Simulation summary

ordered Mg0.5Zn0.5O (space group P4/mmm, #123), ε_[110] = +3%, uniaxial by HSE06 → calculated smallest valence-to-conduction band gap at the same k-point 4.352 eV; vs experiment: Mg0.5Zn0.5O (alloy, P63mc): band gap 4.5 eV (film)
ScGaAlN3 (space group Imm2), -1% biaxial strain in the (001) plane by LDA → calculated smallest valence-to-conduction band gap at the same k-point 1.800 eV
ordered BeSe0.25Te0.75 (space group P-4m2, #115), at 4 GPa by PBEsol → calculated smallest valence-to-conduction band gap at the same k-point 1.585 eV
BrCl (bromine(I) chloride) (space group Cmcm, #63), (100) biaxial strain, ε = +0.5% by PBEsol+D4 (remark: doubtful: it relaxed to a cell whose proportions differ from the given one's by over 8%) → calculated smallest valence-to-conduction band gap at the same k-point 1.806 eV